Calculated properties

Within PET-OMat-S (machine-learned potential), Co2Cu5 (#12) is found to have a bulk modulus of 156 GPa.

Within SevenNet-l3i5 (machine-learned potential), Pt4NiCu5 (#12) is found to have a bulk modulus of 173 GPa.

Within PBEsol, Ti2Au (I4/mmm) is found to have a bulk modulus of 150 GPa.

Within MACE-MPA-0 (machine-learned potential), CaPdPtAu4 (#119) is found to have a bulk modulus of 109 GPa.

Within PBEsol, LaPd5Al2 (I4/mmm) is found to have a bulk modulus of 140 GPa.

Within MACE-MPA-0 (machine-learned potential), Zr2Mo3Si4 (#14) is found to have a bulk modulus of 185 GPa.

MgCu6Zn6 (#191) was studied in PBEsol, where its bulk modulus equals 115 GPa.

La4PoTe3 (#221) was studied in rev-vdW-DF2, where its bulk modulus equals 57 GPa.

pyrite-type CdO2 was studied in WC, where its bulk modulus equals 126 GPa.

Within r2SCAN, tetragonal SrMoO4 is found to have a bulk modulus of 73 GPa. Measurements on it find a bulk modulus of 73 GPa (from elastic constants compiled in Landolt-Börnstein).

Zr6RuSi2 (#189) was studied in PET-MAD-S 1.6 (machine-learned potential), where its bulk modulus equals 112 GPa.

Ta3W4Mo (#123) was studied in PET-OMAD-S (machine-learned potential), where its bulk modulus equals 244 GPa.

Within PBEsol, TlGaSe2 (#140) is found to have a bulk modulus of 33 GPa.

Within MACE-MPA-0 (machine-learned potential), Nb3W4Mo (#99) is found to have a bulk modulus of 275 GPa.

ZrVS4 (#7) was studied in PBEsol, where its bulk modulus equals 86 GPa.

Within SevenNet-0 (machine-learned potential), Ca3InO (Pm-3m) is found to have a bulk modulus of 52 GPa.